| formula | symmetry | functional | remark | result | experimental value |
|---|---|---|---|---|---|
| AlB2-type VB2 | - | r2SCAN-L | - | atomic volume 8 A^3/atom | volume 7.82 Å³/atom (diffraction) |
| ZnTm | Pm-3m | vdW-DF3-opt2 | - | incompressibility 70 GPa | bulk modulus 70.7 GPa (300 K) |
| γ-CuI | F-43m | r2SCANh | of the electrons alone, at long wavelengths | refr. index 2.27; optical birefringence 0.000 | refractive index 2.346 (at 589.3 nm) |
| szomolnokite (FeSO4·H2O) | C2/c | optB86b-vdW | - | calculated energy band gap 0.4 eV | - |
| CaV2O6 | C2/m | B3LYP | it relaxed far from the starting structure | atomic volume 16 A^3/atom | - |
| zinc-blende AlP | F-43m | PBE+D3 | - | high-frequency relative permittivity 8.08 | electronic permittivity 7.4 (cubic) |
| strontiofluorite (SrF2) | - | r2SCAN+D4 | - | C33 129 GPa; C44 33.3 GPa; C66 33.3 GPa | C44 30.4 GPa (single crystal) |
| LaB4 | P4/mbm | vdW-DF-cx | - | a 7.295 Å; lattice parameter c 4.167 Å | a = 7.324, c = 4.181 Å |